Simulation summary

monoclinic CuO by rev-vdW-DF2 (remark: without LO-TO splitting) => highest zone-center phonon 525 cm⁻¹; vs experimental value: highest zone-centre phonon = 625 cm⁻¹ (monoclinic (tenorite), powder, 300 K, Raman spectroscopy)
zinc-blende GaAs [F-43m] by r2SCAN+rVV10 (remark: without LO-TO splitting) => highest zone-center phonon 269 cm⁻¹; vs experimental value: highest zone-centre phonon = 269.1 cm⁻¹ (polycrystal, 295 K, micro-Raman)
NiO [Fm-3m] by rVV10 (remark: without LO-TO splitting) => highest zone-center phonon 336 cm⁻¹; vs experimental value: highest zone-centre phonon = 399 cm⁻¹ (at room temperature, by infrared reflectivity, on a single crystal)
gamma-CuBr [F-43m] by revTPSS (remark: without LO-TO splitting) => highest zone-center phonon 128 cm⁻¹; vs experimental value: highest zone-centre phonon = 135 cm⁻¹ (77 K, inelastic neutron scattering)
stannite-type Cu2ZnSnSe4 by LAK (remark: without LO-TO splitting) => highest zone-center phonon 223 cm⁻¹; vs experimental value: Cu2ZnSnSe4 (I-4): highest zone-centre phonon = 236 cm⁻¹ (powder, Raman)
zero-dimensional perovskite Cs4PbBr6 [R-3c] by BEEF-vdW (remark: without LO-TO splitting) => highest zone-center phonon 113 cm⁻¹; vs experimental value: Cs4PbBr6 (R-3c): highest zone-centre phonon = 126 cm⁻¹ (film, Raman spectroscopy)
Ta2AlC MAX phase [P63/mmc] by r2SCAN+rVV10 (remark: without LO-TO splitting) => highest zone-center phonon 673 cm⁻¹
cubic SrF2 [Fm-3m] by revTPSS (remark: without LO-TO splitting) => highest zone-center phonon 277 cm⁻¹; vs experimental value: highest zone-centre phonon = 383 cm⁻¹ (fluorite, 300 K)
Al2W3O12 [Pbcn] by revPBE (remark: without LO-TO splitting) => highest zone-center phonon 1008 cm⁻¹
fluorite-type SrCl2 [Fm-3m] by B3LYP (remark: without LO-TO splitting) => highest zone-center phonon 173 cm⁻¹
K3GdF6 [P21/c] by DFT-r2SCAN (remark: without LO-TO splitting) => highest zone-center phonon 459 cm⁻¹
hexagonal GaN by r2SCAN+D3 (remark: without LO-TO splitting) => highest zone-center phonon 704 cm⁻¹; vs experimental value: highest zone-centre phonon = 692 cm⁻¹ (300 K, inelastic x-ray scattering)
monoclinic GaTe [C2/m] by DFT-PBE (remark: without LO-TO splitting) => highest zone-center phonon 269 cm⁻¹; vs experimental value: highest zone-centre phonon = 284 cm⁻¹ (Raman scattering)
cubic SrTiO3 by PET-OMAD, harmonic, on a structure that the potential relaxed and DFT didn't (remark: without LO-TO splitting) => highest zone-center phonon 520 cm⁻¹; vs experimental value: highest zone-centre phonon = 546 cm⁻¹ (cubic perovskite, earlier experimental reports)
cubic spinel CdCr2O4 by r2SCANh (remark: without LO-TO splitting) => highest zone-center phonon 708 cm⁻¹; vs experimental value: highest zone-centre phonon = 647 cm⁻¹ (cubic spinel, single crystal, 290 K, Raman scattering)
Rb2ZrF6 [P-3m1] by vdW-DF-cx (remark: without LO-TO splitting) => highest zone-center phonon 564 cm⁻¹
alpha-KHF2 [I4/mcm] by optB88-vdW (remark: without LO-TO splitting) => highest zone-center phonon 1422 cm⁻¹; vs experimental value: highest zone-centre phonon = 1450 cm⁻¹ (infrared absorption between 90 and 293 K)
zinc-blende GaP [F-43m] by revPBE+D3 (remark: without LO-TO splitting) => highest zone-center phonon 367 cm⁻¹; vs experimental value: highest zone-centre phonon = 367 cm⁻¹ (zinc blende, Raman spectroscopy)
zinc-blende ZnSe [F-43m] by RPBE (remark: without LO-TO splitting) => highest zone-center phonon 184 cm⁻¹; vs experimental value: highest zone-centre phonon = 205 cm⁻¹ (zinc blende, powder, 300 K, Raman scattering)
1T-TiSe2 [P-3m1] by vdW-DF-cx (remark: without LO-TO splitting) => highest zone-center phonon 305 cm⁻¹
orthorhombic YFeO3 [Pnma] by HSE06+D3 (remark: without LO-TO splitting) => highest zone-center phonon 686 cm⁻¹
chalcopyrite ZnGeP2 [I-42d] by r2SCAN+D3 (remark: without LO-TO splitting) => highest zone-center phonon 402 cm⁻¹; vs experimental value: highest zone-centre phonon = 399 cm⁻¹ (optical phonon spectroscopy)
orthorhombic Ta3N5 by vdW-DF3-opt2 (remark: without LO-TO splitting) => highest zone-center phonon 882 cm⁻¹; vs experimental value: Ta3N5 (orthorhombic Ta3N5, Cmcm): highest zone-centre phonon = 910 cm⁻¹ (film, 300 K, Raman spectroscopy)
α-Li2IrO3 [C2/m] by AM05 (remark: without LO-TO splitting) => highest zone-center phonon 672 cm⁻¹; vs experimental value: highest zone-centre phonon = 640 cm⁻¹ (powder, micro-Raman)